{"compound": "HgAg2SiSTe3", "space_group": "Cm, No. 8", "method": "r2SCAN+D4", "electron effective mass [m_e]": 0.14}
{"compound": "GeI3", "space_group": "R-3", "method": "GW (G0W0 from r2SCAN)", "theoretical smallest direct gap [eV]": 4.070}
{"compound": "CB4Cl6O", "space_group": "R3m, No. 160", "method": "r2SCAN+D4", "volume [Å³/atom]": 21.5, "expt.": "volume 22.69 Å³/atom (292 K, diffraction)"}
{"compound": "Ni4Pd2FeMn", "space_group": "Pmm2, No. 25", "method": "DFT-r2SCAN", "theoretical band gap [eV]": 0.00}
{"compound": "ordered Sn0.5Ge3.5C", "space_group": "I-4m2, No. 119", "system": "uniaxially strained by +1.5% along [100]", "method": "DFT-r2SCAN", "energy relative to the unstrained cell [meV/atom]": 1.172, "uniaxial stress, positive in tension [GPa]": 1.268}
{"compound": "Mn3CoFe2", "space_group": "P2/m, No. 10", "system": "at 4 gigapascals", "method": "DFT-HSE06", "magnetic moment [μB/atom]": 0.00}
{"compound": "Zr4CrFe3", "space_group": "P4/mmm", "method": "DFT-PBEsol", "volume [Å³/atom]": 15.6}
{"compound": "C6H5PO3", "space_group": "P21/m", "system": "at 1 GPa", "method": "r2SCAN+D3(BJ)", "remark": "doubtful", "hole mass (harmonic mean over directions) [m_e]": 2.769}
{"compound": "PbRuNbLi", "space_group": "F-43m, No. 216", "method": "DFT-HSE06", "electron effective mass [m_e]": 0.44}
{"compound": "In2CuAu", "space_group": "P-6m2, No. 187", "method": "HISS", "theoretical band gap [eV]": 0.00}
{"compound": "ZnCd2S2Se", "space_group": "I4mm", "method": "DFT-PBEsol", "density of states within about 0.2 eV of the Fermi level [states/eV per atom]": 0.174}
{"compound": "Al2Ba2O5", "space_group": "P4/mmm, No. 123", "system": "at 20 gigapascals", "method": "WC", "volume [Å³/atom]": 11.9}